Calculated properties

1. cubic BaSnO3: PBE electron effective mass 0.17 m₀; vs expt.: BaSnO3 (Pm-3m): electron mass 0.35 m_e (film, 9e+19 carriers per cm³, La-doped, heteroepitaxial on SrTiO3, IR spectroscopy)
2. ε-FeSi [P213], uniaxial strain ∥ [001]: +2.4%: revPBE lowest ω_opt(Γ) (< 0 if imaginary) 208.4 1/cm
3. alpha-GeTe: PBE calculated smallest valence-to-conduction band gap at the same k-point 0.738 eV
4. Al1 As2 In1 [P3m1], uniaxial strain ∥ [0001]: +2.4%: PBEsol volume per atom 26 A^3/atom
5. TaW2Mo2C5 [P3m1], at 1.5 GPa: PBEsol density of states within about 0.2 eV of the Fermi energy 0.289 states/eV per atom
6. zinc-blende GaAs [F-43m]: r2SCAN+D4 Poisson's ratio (Hill) 0.241, estimated Vickers hardness (empirical correlation) 7.126 GPa, polycrystalline longitudinal sound velocity 5.086 km s⁻¹, polycrystalline transverse sound velocity 2.972 km s⁻¹, θD^el 347.7 K; vs expt.: Poisson's ratio 0.24, Knoop hardness 750 kgf/mm², or 7.35 GPa (50 g load), longitudinal speed of sound 5.15 km/s (acoustic velocity for backward Brillouin scattering), transverse speed of sound 3.35 km/s (single crystal, 300 K, piezoelectrically active shear mode), Debye temperature 344 K (0 K)
7. BaCaHf2O6 [Pm]: RPBE electron effective mass 0.54 m₀
8. DyCo5Ni4Ge4 [I4/mcm]: PBE volume per atom 13 A^3/atom
9. Mn2 O4 Sr1 [C2/c]: PBE ΔEf -2.1 eV per atom
10. trigonal GeSb2Te4: rev-vdW-DF2 density of states within about 0.2 eV of the Fermi energy 0.307 states/eV per atom
11. Pd2CuBi [P-6m2]: LAK density of states within about 0.2 eV of the Fermi energy 0.435 states/eV per atom, average Fermi velocity 6.410 10⁵ m/s
12. Fe11 Ho1 Re1 [Imm2]: PBE ΔEf 0.0 eV per atom
13. Co6 Mg1 P4 [P-6m2]: PET-OMat-S (machine-learned potential) ΔEf -0.6 eV per atom
14. Br2 Ca2 Cu1 O2, two-dimensional crystal, +0.8% equibiaxial in-plane strain: PBEsol (remark: without LO-TO splitting) ω_max(Γ) 603 1/cm
15. As1 Ga1 In1 P1 [Cm]: PBE volume per atom 25 A^3/atom
16. Cd1 In2 Se4 [P-42m]: PBE0 calculated smallest valence-to-conduction band gap at the same k-point 2.471 eV; vs expt.: smallest direct gap 1.73 eV (α, absorption edge)
17. Re7 W3 [P3m1]: AM05 (remark: doubtful: it includes the strain energy of another functional's geometry) ΔEf 0.2 eV per atom
18. Mg1 O2 Zn1 [Cm], under uniaxial strain of +2.4% in the [010] direction, other dimensions fixed: PBEsol electron effective mass 0.25 m₀
19. HfVTi2O8 [Cmm2], +0.5% biaxial strain in the (100) plane: PBEsol (remark: doubtful) spin polarisation in the vicinity of the Fermi level 93.41 %
20. AlSb [F-43m]: LDA calculated smallest valence-to-conduction band gap at the same k-point 1.297 eV; vs expt.: smallest direct gap 2.22 eV (zincblende)
21. rutile TiO2, (001) biaxial strain, ε = +2.4%: PBEsol (remark: without LO-TO splitting) ω_max(Γ) 752 1/cm; vs expt.: unstrained TiO2 (rutile, P42/mnm): highest zone-centre phonon 826 cm⁻¹ (Raman)
22. LiTi3Se6 [P-3m1]: LDA density of states within about 0.2 eV of the Fermi energy 0.432 states/eV per atom
23. SiGe [R-3m]: PBE volume per atom 22 A^3/atom
24. Ga1 O7 P1 Sr3 [P63mc]: PBE0@PBE calculated electronic band gap 5.4 eV
25. La1 O8 Ta2 Y1 [P2]: PBE electron effective mass 1.83 m₀
26. Ge2 Mo1 Si2 V1 [F222], at the lattice parameters of TiMoGe2Si2: r²SCAN mean nearest-neighbour (NN) spacing 2.544 Å, average V-site bond length (14 nearest neighbors) 2.864 Å
27. Cd1 S1 Sn1 Te1 [P4/mmm], at the lattice parameters of PbSnSTe: PBE density of states within about 0.2 eV of the Fermi energy 0.211 states/eV per atom, average Fermi velocity 6.469 10⁵ m/s
28. Si3 Sn1 [P3], at the lattice parameters of GeSi3: mBJ electron effective mass 0.29 m₀
29. B2 Co1 Fe1 [I-4m2], (001) biaxial strain, ε = -2.25%: WC magnetization M 0.4 μB/atom
30. GeSiO4 [Cmmm], on the lattice of HfSiO4: PBE (remark: doubtful) static relative permittivity 106
31. MoCo2 [Fd-3m]: EAM (force field) bulk elastic modulus 176 GPa
32. N5 Ti2 Zr3 [I4/mmm]: PW91 ΔEf -1.7 eV per atom